DFT results

Calculations on Ti₅V₂C₂N₅ (R3m) (-3% biaxial strain in the (0001) plane) with DFT-PBE yield a volume of 9.1 Å³/atom.
Calculations on La2FeAlO6 (I4/m) (+3% biaxial strain in the (110) plane) with DFT-PBE (remark: doubtful: the cells may be in different spin or electronic states, so their differences needn't come from the stated change) yield a volume of 12.0 Å³/atom.
With MACE-MPA-0 (machine-learned potential), we obtain for Co₂PdPtCu₄ (P4mm) a volume of 12.8 Å³/atom.
With DFT (LDA), we obtain for ordered In₀.₂Ga₀.₈Sb (R3m) (-1.5% uniaxial strain along [0001]) a volume of 28.8 Å³/atom.
Calculations on MoSi7C8 (R3m) with PET-OMAD-S (machine-learned potential) yield a volume of 10.6 Å³/atom.
With PBE+D3(BJ), we obtain for 2H-tantalum(IV) sulfide (P6₃/mmc) (at 3 GPa) a volume of 18.0 Å³/atom. Measurements on TaS2 (P63/mmc) at ambient pressure find a volume of 19.18 Å³/atom (diffraction).
With DFT-PBE, we obtain for wurtzite ZnSe (P63mc) (+0.75% biaxial strain in the (0001) plane) a volume of 24.5 Å³/atom. Experimentally, unstrained ZnSe (P63mc) has a volume of 22.39 Å³/atom (diffraction).
With DFT-PBEsol, we obtain for rock-salt InAs (Fm-3m) a volume of 22.6 Å³/atom. Measurements on InAs (F-43m) find a volume of 27.79 Å³/atom (diffraction).